[HSE03] Mn2AsPSe6, sheet: net magnetic moment = 0.80 μB/atom
[PET-OMat-S (machine-learned potential)] BaYMn2O5 [P4/mmm], -2.4% uniaxial strain along [001] (remark: not the ground state): energy relative to the unstrained cell = 3.320 meV/atom, uniaxial stress, positive in tension = -3.298 GPa
[GGA-PBEsol] GeSi₁₁ [Pmm2], +2% uniaxial strain along [010]: energy relative to the unstrained cell = 3.916 meV/atom, uniaxial stress, positive in tension = 3.021 GPa
[GGA-PBE] Zn₅Ti₃ [P4/mmm]: volume = 15.0 Å³/atom
[HSE06@PBE] Al4Se3S [P3m1]: computed band gap = 1.95 eV
[MACE-MPA-0 (machine-learned potential)] CrSi₂ [I4/mmm]: volume = 11.8 Å³/atom; vs experiment: CrSi2 (P6422): volume 12.02 Å³/atom (diffraction)
[GGA-PBEsol] InGaS3 [C2/m], -0.5% biaxial strain in the (001) plane: volume = 21.4 Å³/atom
[PBE+U] Mn₂Ag₇KO₆ [C2/m]: lattice constant a = 12.58 Å, lattice constant b = 3.602 Å, lattice constant c = 11.12 Å, β of the conventional cell = 94.70 °
[PBE+U] Rb2NiAs2O7 [P21212]: net magnetic moment = 0.17 μB/atom
[GGA-PBE] Mg₂CaN₂ [P3̄m1]: computed smallest direct gap = 2.025 eV; vs experiment: band gap 3.2 eV (trigonal P-3m1, powder, 300 K, diffuse reflectance)
[GGA-PBE] ordered ZnS₀.₅Se₀.₅ [R3m], at 1 GPa: volume = 21.4 Å³/atom
[GFN1-xTB (tight binding)] Ge5C3 [P-43m], -2% uniaxial strain along [001]: volume = 15.2 Å³/atom
[r2SCAN meta-GGA] Ga₂InP₃ [Imm2], on the lattice of InGa2As3: computed band gap = 0.89 eV
[r2SCAN meta-GGA] RhCoAl2 [C2/m] (remark: not the ground state): net magnetic moment = 0.33 μB/atom
[MACE-MPA-0 (machine-learned potential)] Ti₂LaKO₆ [P4/mmm]: volume = 12.2 Å³/atom
[HSE06 hybrid DFT] Sc₅GaN₆ [P6̄m2]: computed band gap = 2.10 eV
[PET-OMat-S (machine-learned potential)] ZnMgPI [P3m1], +1.6% biaxial strain in the (0001) plane, other dimensions held: lowest optical phonon at the zone centre (negative if imaginary) = 41.88 cm⁻¹
[GGA-PBE] Ga₃NiY [Pnma]: formation energy = -0.59 eV/atom
[MS2] WC-type MoN [P6̄m2]: volume = 10.1 Å³/atom; vs experiment: MoN (P63mc): volume 10.01 Å³/atom (diffraction)
[GGA-PBEsol] Ti3P-type Ta₃Si, -0.8% uniaxial strain along [001]: volume = 16.5 Å³/atom
[r²SCAN0] TiSiO₄ [Cmmm], -1.5% uniaxial strain along [100]: computed smallest direct gap = 3.758 eV
[GGA-PBEsol] ZrTi6PtSi8 [Pm], +1.5% uniaxial strain along [001]: density of states within about 0.4 eV of the Fermi level = 0.518 states/eV per atom, energy relative to the unstrained cell = 1.011 meV/atom, uniaxial stress, positive in tension = 1.506 GPa
[DFT-LDA] SnVS₂Se₂ [P3m1], -1.6% biaxial strain in the (0001) plane: density of states within about 0.2 eV of the Fermi level = 0.329 states/eV per atom, spin polarisation near the Fermi level = 75.76 %, largest spin moment on one atom = 1.352 μB
[PET-OMat-S (machine-learned potential)] Si₂GeN₄ [P2₁/m]: volume = 11.3 Å³/atom